With DFT (PBE), we obtain for Ga2AlN3 (I-4m2) a ρ of 5.068 g/cm³, an average nearest-neighbor distance of 1.938 angstrom, an a of 3.185 angstrom, a cell length c of 13.47 angstrom and an average nearest-neighbor distance at the 4-coordinate N site of 1.949 angstrom. Calculations on SrMnBi2 (I-4m2) (+1.5% uniaxial strain along [110]) with DFT (PBEsol) yield a cell volume per atom of 29 Å^3/atom. When unstrained SrMnBi2 (I4/mmm) is measured, the volume is 30.32 Å³/atom (diffraction). Calculations on Fe1 Ni1 (Fd-3m, #227) with r2SCAN meta-GGA (remark: doubtful: it includes the strain energy of another functional's geometry) yield a configurational energy (R-3m ordering taken as zero) of -16.20 meV per atom. With DFT (PBE), we obtain for La2RuAlO6 (I4/m) (-1% biaxial strain in the (001) plane) a total magnetic moment per atom of 0.1 μB/atom. With r2SCAN+D3(BJ)-ATM, we obtain for Hf1 O4 Sn1 (Pmma, #51) ((100)-plane biaxial strain: -3%) a directionally averaged hole effective mass (harmonic mean) of 3.718 m0, a strain energy Es of 27.32 meV per atom and a half-trace of the in-plane stress tensor (compression negative) of -7.472 GPa. With r2SCAN meta-GGA, we obtain for Ru2 Ta1 (Fd-3m, #227) a cell volume per atom of 15 Å^3/atom. With r2SCAN meta-GGA, we obtain for Ru5 Ti1 W4 (P4/mmm, #123) ((001)-plane biaxial strain: +2.4%) an a of 2.938 angstrom, a cell length c of 17.45 angstrom, a ρ of 14.21 g/cm³, an average nearest-neighbor distance of 2.697 angstrom, a d_min(W–first shell) of 2.732 angstrom and a longest W–X distance (X = first-shell neighbor) of 2.938 angstrom. Calculations on 3C-BaRuO₃ with revTPSS yield a total magnetic moment per atom of 0.4 μB/atom. Experimentally, it has a saturation moment per atom of 0.16 μB (3C cubic perovskite). Calculations on B1 N1 (P-6m2, #187) with rev-vdW-DF2 yield a cell volume per atom of 9 Å^3/atom. Experimentally, B1 N1 (F-43m) has a volume of 5.91 Å³/atom (diffraction). Calculations on TaTiPd2Si4 (Pm) (at 10 GPa) with DFT (PBEsol) yield an electronic DOS in a window of about ±0.2 eV centered on the Fermi energy of 0.414 states/eV per atom. With vdW-DF2, we obtain for face-centered cubic Au an electronic DOS in a window of about ±0.2 eV centered on the Fermi energy of 0.300 states/eV per atom, an avg. Fermi velocity vF of 13.59 10⁵ m/s, a G_Hill of 11.80 GPa, a modulus of elasticity (Hill average) of 33.99 GPa, an elastic tensor component C11 of 102.7 GPa and an elastic tensor component C12 of 91.43 GPa. When it is measured, the shear modulus is 28 GPa (fcc, polycrystal), the Young's modulus is 81 GPa (fcc, 293 K), the C11 is 196 GPa (single crystal) and the C12 is 162.98 GPa (single crystal, 296.5 K). With Stillinger-Weber (force field), we obtain for ordered Cd₀.₅Zn₀.₅Te₀.₈₇₅Se₀.₁₂₅ (P3m1, #156) an elastic tensor component C44 of 19.23 GPa. Calculations on Al1 Ga2 P3 (I-4m2, #119) (uniaxial ε_[100] = +1%, ε⊥ = 0) with HSE06@PBE yield a calculated minimum direct band gap of 2.465 eV. Calculations on In1 Sb1 Te3 (Immm, #71) with SevenNet-l3i5 (machine-learned potential) yield a formation energy of -0.1 eV per atom. With DFT (PBEsol), we obtain for In1 Ni3 Pd3 Sn1 (Pmm2, #25) a cell volume per atom of 15 Å^3/atom. Calculations on Al1 Mn3 (I4/mmm, #139) ((001)-plane biaxial strain: +1%) with r2SCAN meta-GGA yield a calculated band gap of 0.0 eV.